First-principles data

O<sub>11</sub>Sc<sub>2</sub>Si<sub>4</sub> [P-1, no. 2], +0.8% uniaxial strain along [100] by r2SCAN+D3(BJ) => longest Sc–neighbour distance in the first coordination sphere 2.087 Å, average transverse strain -0.254 %
Li<sub>2</sub>MnO<sub>6</sub>Te [R3, no. 146], spins 120° spiral by PBEsol+U => net spin moment 0.00 μ_B/atom
ZrMnGe [P-62m], on the lattice of TaMnGe by r²SCAN => net spin moment 0.81 μ_B/atom
MoO<sub>4</sub>Zn [P2/c, no. 13] by r²SCAN => formation enthalpy -2.02 eV atom⁻¹ [expt.: MoO4Zn (P-1): formation enthalpy -1139.7 kJ/mol, or -1.9687 eV/atom]
NbTiV<sub>4</sub> [F-43m, no. 216] by PET-OMat-S (machine-learned potential) (remark: without LO-TO splitting) => highest Γ-point phonon frequency 321 cm-1
O<sub>4</sub>Ru [C2/c, no. 15], +1% biaxial strain in the (001) plane by LDA => m<sub>e</sub>* 2.32 m₀
Ni<sub>2</sub>O<sub>6</sub>ScTa [R3, no. 146] by PET-OMat-S (machine-learned potential) => VRH shear modulus G 75.63 GPa, Young's modulus E in the Hill approximation 197.9 GPa, second-order elastic constant C<sub>11</sub> 280.8 GPa, second-order elastic constant C<sub>12</sub> 129.0 GPa, second-order elastic constant C<sub>13</sub> 120.8 GPa, second-order elastic constant C<sub>33</sub> 251.3 GPa
AgAlCd<sub>2</sub>Se<sub>4</sub> [Cm, no. 8], +1.5% uniaxial strain along [100] by HSE06 => theoretical min. direct gap 1.185 eV, total energy per atom referenced to zero strain 0.949 meV atom⁻¹, uniaxial stress (+ tensile, − compressive) 0.722 GPa
GeO<sub>6</sub>Sr<sub>2</sub>V [Fm-3m, no. 225] by PBEsol => V/N 11.2 Å³/atom
Cl<sub>3</sub>CuNa<sub>2</sub> [I4/mmm, no. 139] by MACE-MPA-0 (machine-learned potential) (remark: without LO-TO splitting) => highest Γ-point phonon frequency 242 cm-1
PtPdHgIn [Pmmm], at 8 GPa by WC => density of states within about 0.2 eV of the Fermi energy 0.420 states/eV per atom, Fermi velocity averaged over the Fermi surface 6.906 10⁵ m/s
FeNi<sub>3</sub>Rh<sub>3</sub> [I4mm, no. 107] by LDA => theoretical E<sub>g</sub> 0.00 eV
MnZnZr<sub>2</sub> [P4/mmm, no. 123], at 5 GPa by HSE06 => density of states within about 0.2 eV of the Fermi energy 0.602 states/eV per atom, Fermi velocity averaged over the Fermi surface 3.757 10⁵ m/s
RuNb3CrN5 [Imm2] by r²SCAN => V/N 10.3 Å³/atom
BIn<sub>3</sub>P<sub>4</sub> [Imm2, no. 44], -1.2% biaxial strain in the (001) plane by PBEsol => V/N 22.1 Å³/atom
NiPdPt<sub>2</sub>Zr<sub>4</sub> [Pm, no. 6], +1.6% biaxial strain in the (001) plane, other dimensions held by r2SCAN+rVV10 => density of states within about 0.2 eV of the Fermi energy 0.725 states/eV per atom
HfNTi [P4/nmm, no. 129], on the lattice of HfCrN by PET-OMat-S (machine-learned potential) => second-order elastic constant C<sub>44</sub> 128.7 GPa, Poisson's ratio from the Hill-averaged bulk and shear moduli 0.299, polycrystalline longitudinal sound velocity 6.238 km s⁻¹, transverse acoustic velocity v<sub>T</sub> in polycrystalline form 3.342 km s⁻¹, Debye temperature Θ<sub>D</sub> from the average sound velocity 485.5 K
CrIr<sub>6</sub>Ru<sub>2</sub> [C2/m, no. 12], +0.8% biaxial strain in the (001) plane by r²SCAN => V/N 13.9 Å³/atom
HfPbSc [P4/nmm, no. 129] by PET-MAD-S 1.6 (machine-learned potential) (remark: without LO-TO splitting) => highest Γ-point phonon frequency 187 cm-1
ilmenite-type GeMnO<sub>3</sub>, -1.5% biaxial strain in the (0001) plane by rigid-ion Morse (force field) => V/N 10.3 Å³/atom [expt.: unstrained GeMnO3 (Pbca): volume 12.20 Å³/atom (diffraction)]
CaMgPH [R-3m] by r²SCAN => VRH shear modulus G 41.24 GPa, Young's modulus E in the Hill approximation 98.95 GPa, second-order elastic constant C<sub>11</sub> 117.3 GPa, second-order elastic constant C<sub>12</sub> 36.15 GPa, second-order elastic constant C<sub>13</sub> 27.25 GPa
Cl<sub>7</sub>IMo<sub>2</sub>O<sub>2</sub> [P1, no. 1], at 1 GPa by HLE17 => m<sub>e</sub>* 1.55 m₀
Co<sub>4</sub>GaPt<sub>4</sub> [I4/mmm, no. 139] by PBEsol => net spin moment 0.87 μ_B/atom
CrCuO<sub>2</sub> [P6<sub>3</sub>/mmc, no. 194], +0.75% biaxial strain in the (0001) plane by HSE06 => net spin moment 0.75 μ_B/atom